Q: What does DFT (LDA) give for orthorhombic BaSrTi2O6 in Amm2, orthorhombic (lattice parameters set to BaSrZr2O6 values)?
A: The computed band gap is 2.36 eV.
In the lab, Ba0.5Sr0.5TiO3 (alloy, Pm-3m) shows an optical gap of 3.05 eV (film, spin-coated at 5500 rpm on Si(100), annealed 850 C, reflectance Tauc plot).

Task: estimate the PET-MAD-S 1.6 (machine-learned potential) result for rutile-type WO2 (remark: without LO-TO splitting).
Answer: top optical phonon 745 cm-1

Task: estimate the vdW-DF-cx result for GeZr3O8 in Pmmm (remark: doubtful).
Answer: mean electron mass 0.99 m_e

Q: What does DFT-PBE give for tetragonal LaCu2Si2 in I4/mmm, tetragonal?
A: The density of states within about 0.2 eV of the Fermi level is 0.288 states/eV per atom.

Task: estimate the HSE06@PBE result for Al3GaSb2As2 in Fmm2.
Answer: computed smallest direct gap 1.076 eV

Task: estimate the DFT-PBE result for orthorhombic InVO2S2 in Cmmm, orthorhombic (lattice parameters set to InTaO2S2 values).
Answer: mean distance to the nearest neighbour 2.130 Å and mean distance from the V site to its 2 nearest neighbours 1.919 Å

Q: What does PBEsol+D3(BJ) give for CO2 in I-4m2?
A: The volume is 8.0 Å³/atom.
Experimentally, CO2 (Pa-3) has a volume of 14.82 Å³/atom (150 K, diffraction).

Q: What does MS2 give for marcasite-type RuAs2 (+1.6% (001) biaxial strain)?
A: The energy relative to the unstrained cell is 11.02 meV/atom and the mean in-plane stress, positive in tension is 6.515 GPa.

Q: What does PW91 give for rhombohedral BaAl2ZrO6 in R32, rhombohedral?
A: The computed band gap is 3.02 eV.

Q: What does SCAN give for Cd2PbP2 in P-4m2 (remark: doubtful: it includes the strain energy of another functional's geometry)?
A: The energy of formation is 0.15 eV/atom.

Task: estimate the DFT-PBEsol result for orthorhombic ZrNbGe4 in F222, orthorhombic.
Answer: volume 16.7 Å³/atom

Q: What does PET-OMAD-S (machine-learned potential) give for orthorhombic ZnSiN2?
A: The energy of formation is -0.93 eV/atom.

Task: estimate the HSEsol result for delta-NbN.
Answer: computed band gap 0.00 eV
When it is measured, the band gap is 0 eV (δ, cubic, a metal, no gap).

Task: estimate the DFT (LDA) result for monoclinic Sn2Cu5Te7 in C2, monoclinic (uniaxial strain ε = -1% along [001]).
Answer: density of states within about 0.4 eV of the Fermi level 0.274 states/eV per atom

Task: estimate the PET-MAD-S 1.6+D3(BJ) (machine-learned potential) result for orthorhombic Ba3ZrTi2O9 in Amm2, orthorhombic (+3% (100) biaxial strain).
Answer: volume 14.2 Å³/atom

Q: What does DFT-r2SCAN give for ScSbO4 in I-4?
A: The shear modulus (Hill average) is 5.37 GPa, the Young's modulus (Hill average) is 13.08 GPa, the elastic constant C11 is 23.25 GPa, the elastic constant C12 is -7.18 GPa and the elastic constant C13 is 4.48 GPa.